crystal, symmetry, measured, functional, volume [Å³/atom]
ThAu2Si2, "I4/mmm, #139", -, r2SCAN+rVV10, 19.0
TlF, Pbcm, volume = 21.68 Å³/atom (diffraction), r2SCAN+rVV10, 20.4
Rb2TlCl3, "P-3m1, #164", -, r2SCAN+rVV10, 28.6
LuY2C6, I4/mmm, -, r2SCAN, 13.5
LaAgTi2O6, "R3, #146", -, r2SCAN, 11.7
Mg2Pt2Al5B, "P4/mbm, #127", -, r2SCAN, 15.9
Mg2Ir3Sn, "P6_3/mmc, #194", -, r2SCAN, 17.4
Ti2Ag2Al, I4/mmm, -, PBEsol, 16.1
PaTiTc2, "Fm-3m, #225", -, r2SCAN, 17.4
SbNS2F6, C2/m, -, r2SCAN+D4, 16.4
CuCl, F-43m, volume = 19.90 Å³/atom (diffraction), B3LYP, 21.3
Ir2CoGa, Fm-3m, -, r2SCAN, 13.3
chalcopyrite zinc silicon phosphide, "I-42d, #122", -, r2SCAN+rVV10, 18.8
BaAgGe, P-6m2, -, r2SCAN, 28.9
LiCdAs, "P4/nmm, #129", -, r2SCAN, 20.9
LaAuSb, "P6_3/mmc, #194", -, r2SCAN+rVV10, 26.5